* IrTe2 (C2/m), +1% biaxial strain parallel to (001): PW91 volume per atom 25.2 Å³/atom [observed: unstrained IrTe2 (C2): volume = 23.77 Å³/atom (100 K, diffraction)]
* Sr3Ru2O7 (I4/mmm), -1% uniaxial strain along [100]: DFT (PBE) net spin moment 0.33 μB per atom